DFT results

According to hybrid DFT (HSE06), a neutral vacant strontium site in SrGa2O4 [I-42d] (28-atom simulation cell) (remark: doubtful: the run may have ended in a false, metastable or unconverged electronic or spin state) has a calculated width of the largest electronic gap close to EF of 3.650 eV and a calculated HOMO-LUMO energy gap ΔEHL of 0.000 eV. Experimentally, undoped SrGa2O4 (phase not stated) has an optical gap of 4.7 eV (optical absorption).
According to hybrid DFT (HSE06), an ultrathin sheet of ordered Zr0.25Ti0.75Te2 (remark: doubtful) has a calculated width of the largest electronic gap close to EF of 0.212 eV and a calculated HOMO-LUMO energy gap ΔEHL of 0.212 eV.
According to HISS+SOC, substitutional zinc on the cadmium site in ordered Mg0.25Cd0.25Hg0.5Te [R3m] (on 1 of 4 sublattice sites) has a calculated width of the largest electronic gap close to EF of 0.770 eV and a calculated HOMO-LUMO energy gap ΔEHL of 0.770 eV.
According to DFT (r2SCAN), As substituting for Cu in CuBS2 [I-42d] (10% As) has a calculated width of the largest electronic gap close to EF of 0.977 eV and a calculated HOMO-LUMO energy gap ΔEHL of 0.977 eV. Experimentally, CuBS2 (I-42d) has an optical gap of 3.61 eV (at an unstated temperature, by diffuse reflectance, on a powder).